First-principles data

Experiment gives Sc2O3 (Ia-3) a shear modulus of 90.52 GPa (sonic resonance) and a Young's modulus of 229 GPa (powder, sonic resonance). PET-OMAD-S (machine-learned potential) gives Sc2O3 (R-3) a polycrystalline shear modulus in the Voigt-Reuss-Hill approximation of 77.08 GPa, a Hill-averaged Young's modulus of 196.1 GPa, an elastic stiffness c11 of 311.1 GPa, an elastic stiffness c12 of 123.5 GPa, an elastic stiffness c13 of 74.33 GPa and an elastic stiffness c33 of 185.5 GPa.